GGA-PBEsol run on NaCl-type yttrium monosulfide, at 1 GPa finished: lattice constant a = 5.441 Å, density = 4.989 g/cm³, mean distance to the nearest neighbour = 2.720 Å, shortest distance from S to its first shell of neighbours = 2.720 Å, longest distance from S to its first shell of neighbours = 2.720 Å, change in volume = -0.932 %; vs expt.: YS (NaCl type, Fm-3m) at ambient pressure: a = 5.466 Å; YS (cubic, Fm-3m) at ambient pressure: density 4.92 g/cm³
GGA-PBEsol run on B1 sodium chloride finished: lattice constant a = 5.589 Å, density = 2.224 g/cm³, mean distance to the nearest neighbour = 2.794 Å, shortest distance from Cl to its first shell of neighbours = 2.794 Å, longest distance from Cl to its first shell of neighbours = 2.794 Å; vs expt.: a = 5.65 Å, density 2.16 g/cm³ (300 K)
GGA-PBEsol run on B2 RhAl (Pm-3m), at 3 GPa finished: lattice constant a = 2.958 Å, density = 8.331 g/cm³, mean distance to the nearest neighbour = 2.562 Å, shortest distance from Al to its first shell of neighbours = 2.562 Å, longest distance from Al to its first shell of neighbours = 2.562 Å, change in volume = -1.351 %; vs expt.: RhAl (CsCl type, Pm-3m) at ambient pressure: a = 2.99 Å; RhAl (Pm-3m) at ambient pressure: density 8.1 g/cm³ (X-ray)
GGA-PBEsol run on SnGeSi₄ (I4̄m2, #119), +1.5% biaxial strain in the (001) plane finished: lattice constant a = 4.049 Å, lattice constant c = 16.80 Å, density = 3.661 g/cm³, mean distance to the nearest neighbour = 2.429 Å, shortest distance from Sn to its first shell of neighbours = 2.561 Å, longest distance from Sn to its first shell of neighbours = 2.561 Å
GGA-PBEsol run on CuAu-ordered GaAlAs2 (P-4m2), -1.2% biaxial strain in the (110) plane finished: lattice constant a = 4.024 Å, lattice constant c = 5.613 Å, density = 4.507 g/cm³, mean distance to the nearest neighbour = 2.450 Å, shortest distance from As to its first shell of neighbours = 2.448 Å, longest distance from As to its first shell of neighbours = 2.458 Å
GGA-PBEsol run on MgCdS₂ (P4̄m2, #115), +1% biaxial strain in the (001) plane finished: lattice constant a = 4.114 Å, lattice constant c = 5.606 Å, density = 3.516 g/cm³, mean distance to the nearest neighbour = 2.470 Å, shortest distance from S to its first shell of neighbours = 2.451 Å, longest distance from S to its first shell of neighbours = 2.528 Å
r²SCAN run on B3N2P (Imm2) finished: lattice constant a = 2.788 Å, lattice constant b = 8.422 Å, lattice constant c = 3.948 Å, density = 3.276 g/cm³, mean distance to the nearest neighbour = 1.643 Å
GGA-PBEsol run on ε-TiH2 (I4/mmm), at 6 GPa finished: lattice constant a = 3.149 Å, lattice constant c = 4.054 Å, density = 4.120 g/cm³, mean distance to the nearest neighbour = 1.873 Å, shortest distance from H to its first shell of neighbours = 1.873 Å, longest distance from H to its first shell of neighbours = 2.227 Å; vs expt.: TiH2 (I4/mmm) at ambient pressure: a = 3.2, c = 4.27 Å (80 K); TiH2 (face-centred tetragonal, I4/mmm) at ambient pressure: density 3.91 g/cm³
GGA-PBEsol run on LuAuGe (P6₃mc, #186), +4.5% biaxial strain in the (0001) plane finished: lattice constant a = 4.578 Å, lattice constant c = 6.816 Å, density = 11.93 g/cm³, mean distance to the nearest neighbour = 2.797 Å, shortest distance from Au to its first shell of neighbours = 2.723 Å, longest distance from Au to its first shell of neighbours = 2.946 Å; vs expt.: unstrained LuAuGe (P63mc): a = 4.377, c = 7.117 Å (single crystal, 295 K, single-crystal X-ray diffraction)
GGA-PBEsol run on gamma-titanium aluminide, at 5 GPa finished: lattice constant a = 2.759 Å, lattice constant c = 3.989 Å, density = 4.094 g/cm³, mean distance to the nearest neighbour = 2.759 Å, shortest distance from Al to its first shell of neighbours = 2.759 Å, longest distance from Al to its first shell of neighbours = 2.790 Å; vs expt.: TiAl (tetragonal P4/mmm): a = 2.831, c = 4.067 Å (phase in multiphase Ta-doped Ti-Al alloy, XRD Rietveld refinement); TiAl (γ, tetragonal, P4/mmm) at ambient pressure: density 3.84 g/cm³
GGA-PBEsol run on wurtzite zinc sulphide (P6₃mc, #186) finished: lattice constant a = 3.778 Å, lattice constant c = 6.202 Å, density = 4.221 g/cm³, mean distance to the nearest neighbour = 2.317 Å, shortest distance from Zn to its first shell of neighbours = 2.317 Å, longest distance from Zn to its first shell of neighbours = 2.320 Å; vs expt.: a = 3.82, c = 6.25 Å (wurtzite), density 4.09 g/cm³ (wurtzite 2H, X-ray density)
GGA-PBEsol run on bcc potassium, at 4 GPa finished: lattice constant a = 4.474 Å, density = 1.450 g/cm³, mean distance to the nearest neighbour = 3.875 Å, shortest distance from K to its first shell of neighbours = 3.875 Å, longest distance from K to its first shell of neighbours = 3.875 Å, change in volume = -36.65 %; vs expt.: K (bcc, Im-3m) at ambient pressure: a = 5.33 Å, density 0.86 g/cm³
r²SCAN run on CaZn₂Sb₂ (P3̄m1, #164), at 1 GPa finished: lattice constant a = 4.416 Å, lattice constant c = 7.402 Å, density = 5.504 g/cm³, mean distance to the nearest neighbour = 2.779 Å, shortest distance from Ca to its first shell of neighbours = 3.184 Å, longest distance from Ca to its first shell of neighbours = 3.184 Å; vs expt.: CaZn2Sb2 (trigonal CaAl2Si2 type, P-3m1) at ambient pressure: a = 4.434, c = 7.449 Å (173 K, single crystal x-ray diffraction)
GGA-PBEsol run on Ti₂NbRu₃ (P4/mmm, #123) finished: lattice constant a = 3.059 Å, lattice constant c = 9.327 Å, density = 9.357 g/cm³, mean distance to the nearest neighbour = 2.645 Å
GGA-PBEsol run on chalcopyrite LiGaTe2 (I-42d) finished: lattice constant a = 6.318 Å, lattice constant c = 11.77 Å, density = 4.693 g/cm³, mean distance to the nearest neighbour = 2.649 Å; vs expt.: a = 6.338, c = 11.701 Å (chalcopyrite, 300 K, powder XRD)
GGA-PBEsol run on diamond cubic Si (Fd-3m), at 8 GPa finished: lattice constant a = 5.301 Å, density = 2.504 g/cm³, mean distance to the nearest neighbour = 2.296 Å, shortest distance from Si to its first shell of neighbours = 2.296 Å, longest distance from Si to its first shell of neighbours = 2.296 Å, change in volume = -7.046 %; vs expt.: Si (Fd-3m) at ambient pressure: density 2.3 g/cm³ (bulk); Si (diamond cubic, Fd-3m) at ambient pressure: a = 5.431 Å (300 K)